{"compound": "γ-InSe", "space_group": "R3m", "system": "-3% uniaxial strain along [0001]", "method": "DFT-LDA", "lowest optical phonon at the zone centre (negative if imaginary) [cm⁻¹]": 40.45}
{"compound": "PdPtTe2", "space_group": "P-3m1", "method": "PET-OMat-S (machine-learned potential)", "lowest optical phonon at the zone centre (negative if imaginary) [cm⁻¹]": 51.03}
{"compound": "TiSnPb₂O₆", "space_group": "I4/m", "method": "MACE-MPA-0 (machine-learned potential)", "lowest optical phonon at the zone centre (negative if imaginary) [cm⁻¹]": -67.75}
{"compound": "Ge2GaSbTe5", "space_group": "R3m", "method": "rev-vdW-DF2", "lowest optical phonon at the zone centre (negative if imaginary) [cm⁻¹]": 19.28}
{"compound": "3R-InCuO₂", "system": "biaxially strained by -0.8% in the (112̄0) plane", "method": "PBEsol+D3", "lowest optical phonon at the zone centre (negative if imaginary) [cm⁻¹]": 112.4}
{"compound": "alpha-LiIO₃", "system": "[0001] axis strained by +3%, remaining dimensions unchanged", "method": "DFT (PBEsol)", "lowest optical phonon at the zone centre (negative if imaginary) [cm⁻¹]": 100.2, "mean electronic relative permittivity": 3.926, "long-wavelength refractive index (mean over directions)": 1.982, "birefringence (extraordinary less ordinary index)": -0.126, "expt.": "unstrained LiIO3 (P63): electronic permittivity = 3.61 (in the basal plane, measured optical dielectric tensor), refractive index = 1.86 (single crystal); unstrained LiIO3 (α, P63): size of the birefringence = 0.15 (single crystal, approximate, no - ne)"}
{"compound": "SnSiGe2", "space_group": "Pmm2", "system": "at 1 GPa", "method": "DFT (PBE)", "lowest optical phonon at the zone centre (negative if imaginary) [cm⁻¹]": 65.59}
{"compound": "tetragonal TiSrO₃", "space_group": "I4/mcm", "system": "biaxially strained by +1.5% in the (001) plane", "method": "PET-OMat-S (machine-learned potential)", "lowest optical phonon at the zone centre (negative if imaginary) [cm⁻¹]": -197.6}
{"compound": "WSSe", "space_group": "P3̄m1", "method": "GFN1-xTB (tight binding)", "lowest optical phonon at the zone centre (negative if imaginary) [cm⁻¹]": 22.91}
{"compound": "c-BN", "system": "[111] axis strained by +3%, remaining dimensions unchanged", "method": "CHGNet 0.3.0 (machine-learned potential)", "lowest optical phonon at the zone centre (negative if imaginary) [cm⁻¹]": 713.3}
{"compound": "Si₂GeN₄", "space_group": "P1", "system": "uniaxial strain ∥ [010]: -0.5%", "method": "DFT (PBEsol)", "lowest optical phonon at the zone centre (negative if imaginary) [cm⁻¹]": 143.2, "mean electronic relative permittivity": 4.597, "long-wavelength refractive index (mean over directions)": 2.144}
{"compound": "L10 NiFe", "space_group": "P4/mmm", "system": "+1% biaxial strain in the (001) plane, other dimensions held", "method": "EAM (force field)", "lowest optical phonon at the zone centre (negative if imaginary) [cm⁻¹]": 193.3}
{"compound": "Tl₃AsSe₃", "space_group": "R3m", "method": "PET-MAD-S 1.6 (machine-learned potential)", "lowest optical phonon at the zone centre (negative if imaginary) [cm⁻¹]": 25.51}
{"compound": "LaB₆", "space_group": "Pm3̄m", "system": "+1.5% shear deformation between [110] and [001]", "method": "DFT (PBE)", "lowest optical phonon at the zone centre (negative if imaginary) [cm⁻¹]": 174.9}
{"compound": "zincblende CdSe", "space_group": "F4̄3m", "system": "biaxially strained by +1.5% in the (111) plane", "method": "PET-OMat-S (machine-learned potential)", "lowest optical phonon at the zone centre (negative if imaginary) [cm⁻¹]": 148.6}
{"compound": "Os", "space_group": "P63/mmc", "system": "+2% uniaxial strain along [11-20]", "method": "PET-OMat-S (machine-learned potential)", "lowest optical phonon at the zone centre (negative if imaginary) [cm⁻¹]": 160.1}
{"compound": "TlNbC2", "space_group": "P63mc", "method": "MACE-MPA-0+D3(BJ) (machine-learned potential)", "lowest optical phonon at the zone centre (negative if imaginary) [cm⁻¹]": 20.46}
{"compound": "HgBe₇Se₆Te₂", "space_group": "Amm2", "method": "PET-OMAD-S (machine-learned potential)", "lowest optical phonon at the zone centre (negative if imaginary) [cm⁻¹]": 29.56}
{"compound": "Na₃As", "space_group": "Fm3̄m", "method": "DFT (PBEsol)", "lowest optical phonon at the zone centre (negative if imaginary) [cm⁻¹]": 92.34}
{"compound": "In₅Sb₃As₂", "space_group": "I4̄m2", "method": "PET-OMat-S (machine-learned potential)", "lowest optical phonon at the zone centre (negative if imaginary) [cm⁻¹]": 32.90}
{"compound": "HfZrCl8", "space_group": "P2", "method": "PBE+D3(BJ)", "lowest optical phonon at the zone centre (negative if imaginary) [cm⁻¹]": 39.55}
{"compound": "WMoTe4", "system": "sheet, +1.6% biaxial strain in its plane", "method": "Stillinger-Weber (force field)", "lowest optical phonon at the zone centre (negative if imaginary) [cm⁻¹]": 87.40}
{"compound": "cubic K₃Sb", "system": "at 1 GPa", "method": "MACE-MPA-0 (machine-learned potential)", "lowest optical phonon at the zone centre (negative if imaginary) [cm⁻¹]": 80.79}
{"compound": "D019 Al₃Y", "space_group": "P6₃/mmc", "system": "biaxially strained by -1.2% in the (0001) plane", "method": "DFT (PBEsol)", "lowest optical phonon at the zone centre (negative if imaginary) [cm⁻¹]": 132.0}